DFT results

| Compound | Symmetry | System | Method | Result | lab value |
|---|---|---|---|---|---|
| TiO2 (titania) | P3_121, No. 152 | - | GLLB-SC | effective mass of electrons 1.44 m₀ | TiO2 (anatase, I41/amd): electron mass = 1 m_e (smallest effective mass, slightly oxygen-deficient) |
| scandium gallium indium nitride (ScGa2In3N6) | C2/m, No. 12 | under uniaxial strain of +3% in the [001] direction, other dimensions fixed | GGA-PBEsol | effective mass of electrons 0.12 m₀ | - |
| wolframite-type scandium tantalate | - | - | vdW-DF-C09 | calculated minimum vertical band gap 4.068 eV | - |
| intermetallic Mg7Ti | P-6m2, No. 187 | (0001) in-plane biaxial strain of +1.5%, no out-of-plane cell relaxation | EAM (force field) | ΔE vs. the undeformed cell 3.252 meV/atom; mean in-plane stress (negative in compression) 1.522 GPa | - |
| strontium lead titanium oxide (SrPbTi2O6) | P4/mmm, No. 123 | under an applied pressure of 9 GPa | r²SCAN | unit-cell parameter a 3.864 Å; c lattice constant 7.735 Å; theoretical density 6.994 g cm⁻³; mean nearest-neighbour (NN) spacing 2.088 Å; shortest O–X distance (X in the first shell) 1.920 Å; first-shell O bond distance (max.) 1.947 Å | - |
| ZrSe2 (zirconium diselenide) | P-3m1, No. 164 | - | r²SCAN | calculated minimum vertical band gap 1.230 eV | smallest direct gap = 1.61 eV |
| Mn3CoNi4 | Cmmm | -1.6% biaxial strain in the (001) plane | PET-OMat-S (machine-learned potential) | average volume per atom 11.6 A^3/atom | - |
| ZrHfGe2S8 | Immm, No. 71 | at the lattice parameters of ZrTiGe2S8 | GGA-PBE | mean nearest-neighbour (NN) spacing 2.423 Å; mean bond length between the Hf site and its 6 nearest neighbours 2.508 Å | - |